Calculated properties

InGa3Te4 in P3m1 / PET-OMat-S (machine-learned potential) (remark: doubtful: it includes the strain energy of another functional's geometry) / formation energy -0.34 eV per atom
TiWGe in P-62m / r2SCAN / mean atomic volume 15.7 A^3/atom
NaBiS2 in P4/mmm, under 4 GPa / r2SCAN / a 3.978 angstrom / cell length c 5.443 angstrom / crystallographic density Dx 5.707 g/cm³ / average nearest-neighbor distance ⟨dNN⟩ 2.721 angstrom / minimum first-shell distance around Na 2.721 angstrom / maximum first-shell bond length around sodium 2.813 angstrom
Hf2TiO6 in P-3m1 / PBEsol / direction-averaged hole mass mh (harmonic mean) 0.695 m0
PtCu3 in P-6m2 / optB88-vdW / electronic density of states near the Fermi level (within about 0.2 eV) 0.338 states/eV per atom / average Fermi velocity 8.646 10⁵ m/s
ZrTa2W3C6 in Cm / PET-OMat-S (machine-learned potential) / K0 307 GPa
NbMo3S8 in Imm2 / GFN1-xTB (tight binding) / electronic density of states near the Fermi level (within about 0.4 eV) 0.328 states/eV per atom
AuCuAl4 in Cccm, +1.2% uniaxial deformation along [100] / PBE / electronic density of states near the Fermi level (within about 0.4 eV) 0.359 states/eV per atom / E(ε) − E(0) 0.907 meV/atom / uniaxial normal stress (compression negative) 1.156 GPa
BaO in Fm-3m, constrained to the SrO lattice / PBE (remark: doubtful) / mean high-frequency relative permittivity 4.383 / n∞ (orientational average) 2.093 [experiment: unstrained BaO (rock-salt, Fm-3m): refractive index 1.98 (at 589 nm); unstrained BaO (rocksalt, Fm-3m): electronic permittivity 3.83]
zinc-blende GaAs in F-43m, +2% biaxial strain in the (001) plane, other dimensions held / LDA (remark: without LO-TO splitting) / ω_max(Γ) 259 cm⁻¹ [experiment: unstrained GaAs (F-43m): highest zone-centre phonon 267.5 cm⁻¹ (zone-centre TO phonon)]
NiPtAg2Cu4 in P4/mmm, (001) in-plane biaxial strain of +2.4% / EAM (force field) / mean atomic volume 13.8 A^3/atom
CdZnSSe in P3m1, constrained to the HgZnSSe lattice / r2SCAN / calculated direct band gap 1.619 eV [experiment: Cd0.5Zn0.5S0.5Se0.5 (wurtzite, P63mc): band gap 2.45 eV (film, 300 K, optical transmission)]